First-principles data

formula; symmetry; system; functional; remark; result; lab value
Zn5Ir6Al; Immm; -; PBEsol; -; Debye temperature ΘD from the average sound velocity 353.0 K; -
BaZrO3; I4/mcm; +4.5% shear strain between [100] and [001]; PBEsol; -; "absorption edge at α = 10 μm⁻¹ 4.016 eV; R(589 nm) 16.12 %; refractive index n (λ = 589 nm) 2.342; k (589 nm) 0.000; refractive index n (λ = 193 nm) 2.217; k (193 nm) 1.611"; -
Zr7Mo; No. 123; -; SevenNet-0 (machine-learned potential); without LO-TO splitting; ω_max(Γ) 176 cm-1; -
AgSbSe; No. 62; ε_[001] = +0.8%, uniaxial; B3LYP; doubtful: the run may have ended in a false, metastable or unconverged electronic or spin state; calculated Eg^dir 0.258 eV; -
Hg3MgSTe3; No. 160; -; PBEsol; -; lowest zone-center optical phonon frequency (negative if imaginary) 15.28 cm-1; -
GaAl4BP6; No. 8; uniaxially strained by +3% along [010], zero transverse strain; HSE06; -; electron band mass 0.37 m_0; -
Sc5Bi4S; No. 139; lattice fixed to that of Sc5Sb4S; PET-OMat-S (machine-learned potential); -; "stiffness matrix element C44 20.09 GPa; Poisson's ratio νH in the Hill approximation 0.311; polycrystalline longitudinal sound velocity 4.019 km s⁻¹; speed of sound (shear waves, polycrystal) 2.105 km s⁻¹; Debye temperature ΘD from the average sound velocity 242.7 K"; -
Pb4ZnSe5; No. 166; -; PET-MAD-S 1.6 (machine-learned potential); -; formation energy -0.62 eV atom⁻¹; -
iron(III) bromide; No. 148; 2 GPa; rVV10; -; maximum atom-resolved spin moment 3.616 Bohr magnetons; FeBr3 (R-3) at ambient pressure: ordered moment 4.9 μB (single crystal, for Fe, 4.8 K, single-crystal neutron diffraction)
Sc3Zn4; I4/mmm; -; BLYP; -; calculated bandgap energy 0.00 eV; -
MnCoAl; No. 107; -; LDA (VWN); -; net spin moment 0.87 μ_B/atom; -
Y3Ni4Pb4; Immm; on the lattice of Y3Ni4Ge4; r2SCAN; -; electronic DOS in a window of about ±0.4 eV centered on the Fermi energy 0.485 states/eV per atom; -
GaAl2B2Sb5; No. 160; -; PET-MAD-S 1.6 (machine-learned potential); -; lowest zone-center optical phonon frequency (negative if imaginary) 39.88 cm-1; -
NiCo2Ge2; No. 127; 10 GPa; r2SCAN; -; (V − V0)/V0 -4.476 %; -
Co4Ag3; R-3m; +1.5% uniaxial strain along [11-20]; PBEsol; -; volume per atom 13.3 Å³ per atom; -
GeRhF6; No. 148; -; BEEF-vdW; -; "electronic DOS in a window of about ±0.2 eV centered on the Fermi energy 0.467 states/eV per atom; degree of spin polarisation around EF 100 %; maximum atom-resolved spin moment 0.834 Bohr magnetons"; -
rhombohedral potassium niobate; No. 160; -4.5% (11-20) biaxial strain, out-of-plane dimension fixed; LDA; -; calculated bandgap energy 1.89 eV; -
Hf3ZrC2Te2; P3m1; -; PBEsol; -; "electronic DOS in a window of about ±0.2 eV centered on the Fermi energy 0.226 states/eV per atom; GH 105.5 GPa; polycrystalline Young's modulus (Hill) 257.5 GPa; stiffness matrix element C11 272.6 GPa; stiffness matrix element C12 80.42 GPa; stiffness matrix element C13 97.32 GPa"; -
Hf2SnS5Se; No. 156; under biaxial strain of -3% in the (0001) plane; TASK; -; electron band mass 0.48 m_0; -
Al8As7Sb; No. 146; -; PBEsol; -; k (193 nm) 2.591; -
CsAgCdSe2; No. 119; -; PBEsol; -; k (193 nm) 2.176; -
CuFe2IO6; R3; -; r2SCAN; not the ground state; "mass density 5.743 g/cm3; mean NN distance 1.979 angstrom; lattice parameter a 5.364 angstrom; c-axis length 13.86 angstrom; mean Fe-site bond distance (CN = 6) 2.070 angstrom"; -
CaLa2SiO6; No. 148; -; HSE06; -; "mass density 5.946 g/cm3; mean NN distance 1.969 angstrom; lattice parameter a 5.667 angstrom; c-axis length 13.31 angstrom; mean Si-site bond distance (CN = 6) 1.804 angstrom"; -
Nb8CuNi3Pt12; No. 166; -; PET-OMat-S (machine-learned potential); -; formation energy -0.33 eV atom⁻¹; -